Calculated properties

InCrO3 (#33) | HSE03 | highest spin magnetic moment among all atomic sites: 2.916 Bohr magnetons [experiment: InCrO3 (Pnma): ordered moment 2.5 μB (for Cr, at 1.5 K, by neutron diffraction, on a polycrystal)]
FeSbO4 (F222), +0.8% biaxial strain in the (100) plane | r2SCAN+rVV10 | highest spin magnetic moment among all atomic sites: 3.843 Bohr magnetons
Ba2La2MnO6 (I4/mmm), -1% uniaxial strain along [110] | PW91 | highest spin magnetic moment among all atomic sites: 3.605 Bohr magnetons
Ni2Bi3O7 (#36) | r²SCAN | highest spin magnetic moment among all atomic sites: 1.610 Bohr magnetons
SrNi3VO8 (#166) | r²SCAN | highest spin magnetic moment among all atomic sites: 0.900 Bohr magnetons
BaMnSb2 (#139) | GGA-PBE | highest spin magnetic moment among all atomic sites: 4.393 Bohr magnetons [experiment: ordered moment 3.95 μB (for Mn, at 4 K, by neutron diffraction, on a single crystal)]
CaMnS2 (#141) | r²SCAN | highest spin magnetic moment among all atomic sites: 4.416 Bohr magnetons
Ca4Co3F14 (#189) | PBE+U | highest spin magnetic moment among all atomic sites: 2.780 Bohr magnetons
KNi2O3 (#12) | r²SCAN | highest spin magnetic moment among all atomic sites: 1.230 Bohr magnetons
Cs2CoP2O7 (#113) | r²SCAN | highest spin magnetic moment among all atomic sites: 2.700 Bohr magnetons
Ag2CoFeF7 (#46) | r²SCAN | highest spin magnetic moment among all atomic sites: 4.250 Bohr magnetons
Mn2GeMoO7 (#8) | r2SCANh | highest spin magnetic moment among all atomic sites: 4.486 Bohr magnetons
MnTe (#194) | HSE03 (remark: doubtful: the result may owe much to the strain of another method's geometry) | highest spin magnetic moment among all atomic sites: 4.275 Bohr magnetons [experiment: ordered moment 4.62 μB (for Mn, at 2 K, by neutron diffraction, on a single crystal)]
CrWN2 (#187) | rSCAN (remark: doubtful) | highest spin magnetic moment among all atomic sites: 1.690 Bohr magnetons
NiClI (R3m), at 2 GPa | PBE+D3(BJ) | highest spin magnetic moment among all atomic sites: 1.284 Bohr magnetons
NaLi2Cr6O12 (#147) | PBE+U | highest spin magnetic moment among all atomic sites: 2.710 Bohr magnetons